{"formula": "zircon-type ScPO4", "sg": "I41/amd", "xc": "r²SCAN+rVV10", "formation energy [eV/atom]": -3.23}
{"formula": "HgAs2Br4", "sg": "P-1", "xc": "r²SCAN+D4", "density [g/cm³]": 5.07, "energy above competing phases [meV/atom]": 100}
{"formula": "copper tungsten selenide (Cu2WSe4)", "sg": "P-42m", "xc": "r²SCAN+rVV10", "density [g/cm³]": 6.22, "cohesive energy [eV/atom]": 4.28}
{"formula": "BaHgGeSe4", "sg": "Ama2", "xc": "r²SCAN+rVV10", "net magnetic moment [μB/atom]": 0.00}
{"formula": "stannite-type Cu2ZnSiTe4", "xc": "r²SCAN with spin-orbit coupling", "linear coefficient of the valence edge's spin splitting in r2SCAN [eV Å]": 0.15, "valley splitting of the valence edge in r2SCAN [meV]": 0.000}
{"formula": "thorium molybdate (ThMo2O8)", "sg": "I4/m", "experiment": "ThMo2O8 (Pbca): volume = 16.53 Å³/atom (diffraction)", "xc": "r2SCAN meta-GGA", "volume [Å³/atom]": 19.1}
{"formula": "scandium iodide (ScI3)", "sg": "R-3", "xc": "vdW-DF-cx", "volume [Å³/atom]": 36.9}
{"formula": "CaBe2N2", "sg": "I4/mcm", "xc": "r2SCAN meta-GGA", "mass of the electrons' large polaron [mₑ]": 0.684, "Fröhlich coupling α of the electrons": 1.47, "binding of the electrons' large polaron [meV]": 102.6, "Fröhlich coupling α of the holes": 4.05, "binding of the holes' large polaron [meV]": 283.1, "mean energy of the longitudinal polar phonons [meV]": 67}
{"formula": "CsCl-type thallium iodide", "sg": "Pm-3m", "experiment": "TlI (Cmcm): band gap = 2.8 eV", "xc": "HSE06 hybrid DFT", "computed least direct gap [eV]": 2.57}
{"formula": "CaTaN2", "sg": "P63/mmc", "xc": "r²SCAN, for the best-conducting or the mean polarisation", "photon energy at which transitions between bands give an ε2 of 1 for the best-conducting or the mean polarisation [eV]": 0.32, "energy of the lowest plasmon for the best-conducting or the mean polarisation [eV]": 1.92}
{"formula": "Na3SBr", "sg": "R3c", "xc": "PBEsol, for one domain at 0 K", "size of the longitudinal piezoelectric coefficient d along c [pC/N]": 12.8}
{"formula": "ThH2Br2", "sg": "Cmcm", "xc": "optB86b-vdW", "formation energy [eV/atom]": -0.96}
{"formula": "ordered Ag2Br2.5Cl0.5", "sg": "Cm", "xc": "r²SCAN+rVV10", "formation energy [eV/atom]": -0.36}
{"formula": "cubic perovskite cesium niobate", "xc": "r²SCAN+rVV10", "density [g/cm³]": 6.55, "energy above competing phases [meV/atom]": 207, "cohesive energy [eV/atom]": 5.79}
{"formula": "Sr2MgMoN4", "sg": "I-4", "xc": "r2SCAN meta-GGA", "formation energy [eV/atom]": -1.00}
{"formula": "Na4CuAgSb2", "sg": "Amm2", "xc": "r²SCAN+rVV10", "volume [Å³/atom]": 24.8}